Computed values

In2PAs in R3m, ε_biax = +2% in the (0001) plane by r2SCAN => strain normal to the (0001) plane -1.128 %
HgGa2S2Se2 in C2, +1.5% shear strain between [100] and [010] by r2SCAN => lowest optical phonon at the zone centre (negative if imaginary) 47.18 cm⁻¹, mean electronic relative permittivity 6.783, long-wavelength refractive index (mean over directions) 2.604
KTaF6 in R-3 by EV93 => calculated smallest direct gap 6.816 eV
MgTaI4 in R-3m by rVV10 => density of states within about 0.2 eV of the Fermi level 0.414 states/eV per atom, shear modulus (Hill average) 12.06 GPa, Young's modulus (Hill average) 30.94 GPa, elastic constant C11 49.60 GPa, elastic constant C12 14.31 GPa, elastic constant C13 13.53 GPa
Pb2Sn2Se3Te in Cm by PBEsol => formation energy -0.44 eV per atom
rutile GeO2 in P42/mnm, +2% uniaxial strain along [110] by r2SCAN => lowest optical phonon at the zone centre (negative if imaginary) 170.6 cm⁻¹, mean electronic relative permittivity 4.038, long-wavelength refractive index (mean over directions) 2.009 [observed: unstrained GeO2 (P42/mnm): electronic permittivity 4.4 (along c); unstrained GeO2 (crystalline, 6-coordinated Ge, P42/mnm): refractive index 2.016 (at 589 nm, mean over crystal directions if anisotropic)]
Hg4Se3S in P-43m by PET-OMat-S (machine-learned potential) (remark: metallic, and in good metals electrons carry most of the heat; the lattice part leaves out scattering by electrons, so may be too high) => mean lattice thermal conductivity at 300 K 0.739 W/(m K), mean lattice thermal conductivity at 300 K with a single isotope of each element 0.741 W/(m K)
LiMgPtSn in F-43m by PBEsol => formation energy -0.69 eV per atom
LuCuSi in P63mc, +3% equibiaxial strain in (0001), other strain components zero by PET-OMat-S (machine-learned potential) => lowest optical phonon at the zone centre (negative if imaginary) 88.47 cm⁻¹
In2Ga5P4As3 in Cm by HSEsol => mean electron effective mass 0.09 electron masses
BaRhGa in P4/nmm by r2SCAN => volume 27.4 Å³ per atom
Rh2CuPb in Fm-3m by r2SCAN => lattice constant a 6.260 Å, density 12.90 g/cm³, mean distance to the nearest neighbour 2.711 Å
Ca2CuZnO4 in P4/mmm by HSE06 => density of states within about 0.2 eV of the Fermi level 0.066 states/eV per atom
CaAg3Ga2 in Cmmm by PBEsol => longitudinal speed of sound in a polycrystal 4.185 km/s, transverse speed of sound in a polycrystal 2.219 km/s, elastic Debye temperature 276.8 K
MgCdTeS in Pm by evGW0@r2SCAN => calculated smallest direct gap 2.364 eV
YScGa2N4 in P4mm, keeping the YScIn2N4 lattice by LC-ωPBE (remark: doubtful: this method may have relaxed the cell to another structure than the given one; without LO-TO splitting) => highest zone-center phonon frequency 817 cm⁻¹